- BeO<sub>2</sub>Sr (space group Cmcm, No. 63): DFT (PBE) volume per atom 11.4 Å³/atom
- A15 SiV<sub>3</sub>: PET-OMat-S (machine-learned potential) volume per atom 13.0 Å³/atom; vs experiment: volume = 13.24 Å³/atom (diffraction)
- ordered Ge<sub>0.75</sub>Si<sub>0.25</sub> (space group P-4m2, No. 115): rev-vdW-DF2 volume per atom 23.0 Å³/atom
- MoN<sub>3</sub>Ti<sub>2</sub> (space group P-3m1, No. 164), pressure: 20 GPa: SCAN volume per atom 9.1 Å³/atom
- cubic O<sub>3</sub>SnSr, pressure: 2.5 GPa: DFT (r2SCAN) volume per atom 13.3 Å³/atom; vs experiment: O3SnSr (Pnma) at ambient pressure: volume = 13.13 Å³/atom (diffraction)
- argutite (GeO<sub>2</sub>), pressure: 4.5 GPa: RPBE+U volume per atom 9.7 Å³/atom; vs experiment: GeO2 (P42/mnm) at ambient pressure: volume = 9.26 Å³/atom (diffraction)
- Br<sub>3</sub>Sb (space group C2/m, No. 12): PET-MAD-S 1.6+D3(BJ) (machine-learned potential) volume per atom 33.4 Å³/atom; vs experiment: Br3Sb (P212121): volume = 34.39 Å³/atom (diffraction)
- ordered In<sub>0.75</sub>Ga<sub>0.25</sub>N (space group P3m1, No. 156), +1.2% isotropic strain within the (10-10) plane: DFT (PBEsol) volume per atom 14.7 Å³/atom
- w-BN (space group P6<sub>3</sub>mc, No. 186), ε_[0001] = +3%, uniaxial: PBEsol+D3(BJ) volume per atom 6.0 Å³/atom; vs experiment: unstrained BN (F-43m): volume = 5.91 Å³/atom (diffraction)
- ordered Sc<sub>5</sub>Ge<sub>1.5</sub>Si<sub>1.5</sub> (space group P-62m, No. 189): DFT (PBE) volume per atom 19.9 Å³/atom
- CdCu<sub>2</sub>Se<sub>4</sub>Zr (space group I-42m, No. 121): DFT (r2SCAN) volume per atom 24.6 Å³/atom
- ordered W<sub>0.25</sub>Mo<sub>0.75</sub>O<sub>3</sub> (space group Pm, No. 6), +2.4% isotropic strain within the (001) plane: rVV10 volume per atom 13.1 Å³/atom